[PBEsol] HgSrNa2Sb2 (P3m1): density ρ = 5.84 g cm⁻³, density of states at the Fermi level = 0.03 per eV per atom
[r²SCAN+rVV10] Hg4BClF3 (P1): ΔEf = -1.46 eV per atom
[PBEsol] Ru2LaSi2 (I4/mmm): isochoric thermal pressure coefficient γV at 300 K calculated with PBEsol = 2.68 MPa/K, absolute value of the average CLTE at 300 K, calculated with PBEsol = 6.9 ppm/°C
[r²SCAN+rVV10] BaH2 (P4/nmm): V/N = 18.4 Å3/atom [measured: BaH2 (Pnma): volume = 18.54 Å³/atom (diffraction)]
[r²SCAN+rVV10] PbBaSe2 (R-3m): V/N = 32.5 Å3/atom
[HSE06] AcLiSbH (P3m1): optical dielectric constant = 10.02, min. optical phonon freq. (Γ point) = 107 cm⁻¹, highest Γ-point phonon frequency including LO–TO splitting = 839 cm⁻¹, mean wavenumber of the polar vibrational modes = 131 cm⁻¹
[HSE06] Sr3Au2O6 (Pmmm): calculated Eg = 3.44 eV
[PBEsol] Pd4ScLu3 (Im-3m): V/N = 18.9 Å3/atom
[PBEsol] antiperovskite InTi3C (Pm-3m): temperature coefficient of resistivity (TCR) due to electron-phonon scattering at 300 K = 0.39 % per K
[r²SCAN, for the best-conducting or the mean polarisation] Heusler InHfPd2: first plasmon energy Ep (best-conducting or mean polarisation) = 13.08 eV
[HSE06] TaInO3 (R-3): calculated lowest direct bandgap = 2.22 eV
[r2SCAN] LuCuO2 (R-3m): magnetization M = 0.00 μ_B/atom
[PBEsol] CaLaPb (I4/mmm): density ρ = 6.53 g cm⁻³, density of states at the Fermi level = 0.38 per eV per atom
[anisotropic Eliashberg theory in r²SCAN] tetragonal Pt2Si: superconducting transition temperature from anisotropic Eliashberg theory with the r2SCAN functional = 0.3 K
[r²SCAN+rVV10] CuCa2O3 (Immm): density ρ = 4.32 g cm⁻³, signed distance to the hull of all other phases (positive above) = -6 meV atom⁻¹, cohesive energy per atom = 5.32 eV per atom [measured: density = 4.28 g/cm³ (single crystal, directly measured density)]
[r2SCAN] In2CaO4 (C2/m): V/N = 14.3 Å3/atom